Calculated properties

[mTASK] rhombohedral Ba2LaRuO6 (R-3), uniaxial strain ε = +2% along [11-20] (remark: not the ground state): maximum local spin moment = 2.244 μ_B; vs experiment: unstrained Ba2LaRuO6 (P-1): ordered moment = 1.96 μB (powder, for Ru, neutron diffraction)
[HSE12] rhombohedral VFeF6 (R-3), (0001) in-plane biaxial strain of -2%: maximum local spin moment = 4.321 μ_B, E_strained − E_unstrained = 1.053 meV/atom, half-trace of the in-plane stress tensor (compression negative) = -0.638 GPa
[r²SCAN] K2MnCl4Br2 (I4/mmm): maximum local spin moment = 3.063 μ_B
[GGA-PBEsol] rhombohedral CaMnSi2O6 (R-3), uniaxial strain ε = -3% along [11-20]: maximum local spin moment = 4.274 μ_B, E_strained − E_unstrained = 3.369 meV/atom, uniaxial tensile stress (negative in compression) = -2.796 GPa
[HISS] Pr2Zr2O5S2 (I4/mmm): maximum local spin moment = 1.942 μ_B
[HSE06+D3(BJ)] orthorhombic CuSiO3 (Pmma), uniaxial strain ε = +1.5% along [010] (remark: not the ground state): maximum local spin moment = 0.779 μ_B, E_strained − E_unstrained = 2.903 meV/atom, uniaxial tensile stress (negative in compression) = 5.519 GPa
[vdW-DF-cx] rhombohedral CoPtBr6 (R-3): maximum local spin moment = 2.264 μ_B
[MS2] trigonal LiRuF6 (P312), (0001) in-plane biaxial strain of -1.2%: maximum local spin moment = 2.124 μ_B
[optB88-vdW+U+SOC] MnTe (Cmc21), +2.4% biaxial strain in the (100) plane, other dimensions held: maximum local spin moment = 4.518 μ_B, largest absolute orbital contribution to an atom's magnetic moment = 0.016 μ_B; vs experiment: unstrained MnTe (NiAs type, P63/mmc): ordered moment = 5 μB (for Mn)
[r²SCAN] trigonal HfCrSi2C4 (P3m1), cell parameters taken from HfMoSi2C4: maximum local spin moment = 1.943 μ_B
[r²SCAN] rhombohedral SrCoF6 (R-3m), uniaxial strain ε = +0.75% along [1-100]: maximum local spin moment = 3.471 μ_B, E_strained − E_unstrained = 0.133 meV/atom, uniaxial tensile stress (negative in compression) = 0.434 GPa
[r²SCAN] rhombohedral FeAuF6 (R-3), cell parameters taken from RuAuF6: maximum local spin moment = 3.977 μ_B
[DFT-LDA] Cs2MoF5 (P4/mmm), -0.75% biaxial strain in the (001) plane (remark: not the ground state): maximum local spin moment = 2.517 μ_B
[HLE17] monoclinic K2InCoO4 (Cm): maximum local spin moment = 1.799 μ_B
[PBEsol+SOC] rhombohedral NaIrF6 (R-3m): maximum local spin moment = 0.557 μ_B, largest absolute orbital contribution to an atom's magnetic moment = 0.187 μ_B
[DFT-LDA] triclinic VN2F4 (P-1): maximum local spin moment = 0.984 μ_B
[GGA-PBEsol] rhombohedral AuCrO2 (R-3m), cell parameters taken from AuNiO2: maximum local spin moment = 2.474 μ_B
[HSE] tetragonal MgMn4Se2Te3 (I-4m2): maximum local spin moment = 4.703 μ_B
[HSE] NiCN2 (P-6m2): maximum local spin moment = 1.585 μ_B
[PBEsol+SOC] brannerite-type MnV2O6 (C2/m): maximum local spin moment = 4.237 μ_B, largest absolute orbital contribution to an atom's magnetic moment = 0.003 μ_B
[HSE] orthorhombic MgMn2Hg2Te5 (Imm2), cell parameters taken from MgCd2Hg2Te5: maximum local spin moment = 4.689 μ_B
[GAM] rhombohedral Mn4STe3 (R3m) (remark: not the ground state): maximum local spin moment = 4.534 μ_B
[rVV10] orthorhombic Sc3VO4Br4 (Fmm2), 3 GPa: maximum local spin moment = 1.575 μ_B
[GGA-PBEsol] monoclinic Mg2Sc2MoWO8 (C2/m) (remark: not the ground state): maximum local spin moment = 0.962 μ_B